DFT results

crystal & symmetry & system & functional & remark & volume [Å³ per atom] & expt. \\
\hline
PtOTe & #156 & - & LDA & - & 15.6 & - \\
Bi$_2$IrAlO$_6$ & #123 & - & r²SCAN & - & 11.6 & - \\
GeSiCSn & P3m1 & - & RPBE & - & 19.8 & - \\
ordered In$_{0.5}$Al$_{0.5}$N & #156 & (11$\bar{2}$0) biaxial strain, ε = +2% & PET-OMat-S (machine-learned potential) & - & 13.6 & - \\
Ba2LaTaO6 & R-3 & +1.5% biaxial strain in the (0001) plane & PBE & - & 16.7 & - \\
rhombohedral BiAlO$_3$ & - & - & PW91 & - & 11.4 & - \\
Zr2GaSi3 & C2/m & - & PBE & - & 17.2 & - \\
MgZnSSe & #156 & (0001) biaxial strain, ε = -2% & MACE-MPA-0 (machine-learned potential) & - & 22.9 & - \\
Sr$_2$MgBiO$_6$ & #225 & - & LDA & - & 13.2 & - \\
tin disulfide (SnS$_2$) & #194 & - & LDA & - & 20.6 & - \\
ordered Hf$_{1.5}$Zr$_{1.5}$N$_2$ & #8 & -1% strain applied along the [001] axis & PET-OMat-S (machine-learned potential) & - & 14.2 & - \\
AlB5N5As & Cm & - & GFN1-xTB (tight binding) & - & 11.7 & - \\
CaZrTa$_2$O$_8$ & #5 & (100) biaxial strain, ε = -1% & PBEsol & - & 11.4 & - \\
cesium lithium molybdate (CsLiMoO$_4$) & #216 & - & SevenNet-l3i5 (machine-learned potential) & - & 22.5 & - \\
zinc-blende ZnS & F-43m & +2% uniaxial strain along [111] & revPBE+D3(BJ) & - & 19.3 & unstrained ZnS (F-43m): volume = 19.78 Å³/atom (diffraction) \\
RbSrLaTeO$_6$ & #216 & (111) biaxial strain, ε = -0.8% & PET-OMAD-S (machine-learned potential) & doubtful: the cells may differ in a second way, such as a distortion that only some of them made, so their differences needn't come from the stated change & 16.7 & - \\
HfWO$_4$ & #4 & - & LDA & - & 10.5 & - \\
GeHfO$_3$ & #38 & - & PBE & - & 14.1 & - \\
ordered Hg$_{0.5}$Zn$_{0.5}$S & #156 & - & PET-OMat-S (machine-learned potential) & - & 23.4 & - \\
HfZrPdP & #11 & - & PW91 & - & 18.1 & - \\
scandium oxysulfide (Sc$_2$O$_2$S) & #194 & +0.5% strain applied along the [1$\bar{1}$00] axis & PET-OMAD-S (machine-learned potential) & - & 13.3 & unstrained Sc2O2S (P63/mmc): volume = 13.43 Å³/atom (diffraction) \\
WTi3C4 & R-3m & +0.8% biaxial strain in the (10-10) plane & GFN1-xTB (tight binding) & - & 9.7 & - \\
CuGaSn & #107 & - & PBEsol & - & 17.9 & - \\
InScO$_3$ & #194 & (0001) biaxial strain, ε = +0.5% & PBEsol & - & 12.8 & - \\